According to DFT (PBEsol), Rb2CrCl2Br2 in I4/mmm (AFM, alternating (101) planes) has a net magnetization of 0.0 μ_B/atom.

According to HSE06 hybrid DFT, Ta5W2 in R-3m has a calculated bandgap of 0.0 eV.

According to rVV10, manganese thiogallate in P-3m1 (remark: not the ground state) has a volume per atom of 21 Å^3/atom. Experiment gives MnGa2S4 (C2/c) a volume of 20.77 Å³/atom (diffraction).

According to LDA+U, NbVCl6 in Fm-3m has a net magnetization of 0.2 μ_B/atom.

At the r2SCAN+D3(BJ) level, TeO2F2 in P4/mmm shows a lattice parameter a of 3.727 Å, a mass density of 3.710 g/cm^3 and a mean nearest-neighbour (NN) spacing of 1.851 Å.

At the PET-OMat-S (machine-learned potential) level, intermetallic Fe2Co3Ga in Cmmm shows a lowest zone-center optical phonon frequency (negative if imaginary) of 102.7 1/cm.

At the r2SCAN meta-GGA level, HfV2Ta6C6 (hafnium vanadium tantalum carbide) in Immm (-2.4% equibiaxial strain in (010)) shows a maximum first-shell Hf–neighbour separation r_max of 2.196 Å and an ε⊥ (normal to the (010) plane) of 2.032 %.

According to r2SCAN+D3(BJ), Tl2O in R-3m has a volume per atom of 23 Å^3/atom. In the lab, it shows a volume of 22.51 Å³/atom (diffraction).

At the MACE-MPA-0 (machine-learned potential) level, CdSn5Te6 (cadmium tin telluride) in C2/m (+1% equibiaxial strain in (001)) shows a volume per atom of 32 Å^3/atom.

According to PET-MAD-S 1.6+D3(BJ) (machine-learned potential), alpha-As2Te3 in C2/m (+3% uniaxial strain along [001]) has a total energy per atom referenced to zero strain of 1.935 meV/atom and a uniaxial stress σ (positive in tension) of 0.696 GPa.

According to DFT-LDA, Ba2GeTe4 in P21/m has a calculated smallest direct gap of 0.500 eV.

At the DD-r2SCANH level, TlSnSbBr6 in P312 shows a calculated bandgap of 3.5 eV.

At the HLE17 level, Pd3Si4 (palladium silicide) in R-3m (+2.4% equibiaxial strain in (0001)) shows a calculated bandgap of 0.0 eV.

According to r2SCAN meta-GGA, Pt6GeSi2 in Fmmm (+1.6% biaxial strain in the (001) plane) (remark: doubtful) has a total energy per atom referenced to zero strain of 10.35 meV/atom.

At the r2SCAN meta-GGA level, silica in P6322 shows a volume per atom of 16 Å^3/atom. As measured, SiO2 (P3121) has a volume of 12.58 Å³/atom (diffraction).

According to MS2, intermetallic Cr8Al in I4/mmm (+0.5% axial strain in the [001] direction) has a calculated bandgap of 0.0 eV.

At the DFT (PBEsol) level, AgCuF6 (silver copper fluoride) in P312 (strained +2.4% in shear between [1-100] and [0001]) shows a reflectance (589 nm) of 56.01 %, an index of refraction at 589 nm of 1.397, an extinction coefficient k at 589 nm of 2.637, an index of refraction at 193 nm of 0.926 and an extinction coefficient k at 193 nm of 0.139.

According to r2SCAN meta-GGA, ZnTl3AsSe4 in P1 (+0.5% biaxial strain in the (001) plane) has a total energy per atom referenced to zero strain of 0.206 meV/atom and a direction-averaged in-plane stress σip (positive for tension) of 0.268 GPa.

According to HSEsol, BaAl2Ga2O7 (barium aluminum gallium oxide) in P63/m (4.5 GPa) has a c33 of 356.6 GPa, a c44 of 82.24 GPa, a Poisson's ratio from the Hill-averaged bulk and shear moduli of 0.301, a longitudinal acoustic velocity (polycrystalline average) of 7.558 km s⁻¹, an isotropic aggregate VS of 4.032 km s⁻¹ and a Debye temperature (elastic) of 591.7 K.

According to DFT (PBEsol), zirconium germanate in R-3m has a calculated smallest direct gap of 2.089 eV.

At the MACE-MPA-0 (machine-learned potential) level, Ta4Pd in Fmmm shows a lowest zone-center optical phonon frequency (negative if imaginary) of 42.58 1/cm.

At the GLLB-SC level, orthorhombic iron disilicide shows an effective mass of electrons of 3.93 m0.

According to DFT (PBEsol), IrNi4CuAl4 in Cm (+1.5% biaxial strain in the (100) plane) has a volume per atom of 12 Å^3/atom.

According to r2SCAN meta-GGA, Hg3Zn2S5 (mercury zinc sulfide) in Cm has an effective mass of electrons of 0.09 m0.

According to OFR2, PdPbS2Te in C2/m has a calculated bandgap of 0.4 eV.

At the HSEsol level, intermetallic Nb2Co4Al3 in P-3m1 shows a net magnetization of 0.8 μ_B/atom.

At the HSE06 hybrid DFT level, intermetallic MnReIr8 in P4/m (parallel spin alignment) shows a maximum site-projected spin moment of 3.915 Bohr magnetons.

According to HSE06 hybrid DFT, silver gallium sulfide in P3m1 has an E_f of -0.5 eV/atom. Experimentally, AgGaS2 (I-42d) has a formation enthalpy of -302.8 kJ/mol (298 K, EMF).

At the DFT (PBEsol) level, CuAgBiF8 (copper silver bismuth fluoride) in Cm (-2.25% axial strain in the [100] direction) shows a volume per atom of 15 Å^3/atom.

According to DD-r2SCANH, CH7N7O4 in Pc (2 GPa) has a calculated bandgap of 5.3 eV.

According to DFT (PBEsol), Sr2MgH6 (strontium magnesium hydride) in P-3m1 (remark: doubtful) has a direction-averaged hole mass mh (harmonic mean) of 0.462 m0.

At the HSE06 hybrid DFT level, Cu3AsS3Se in Ama2 (remark: doubtful: it includes the strain energy of another functional's geometry) shows an E_f of -0.3 eV/atom.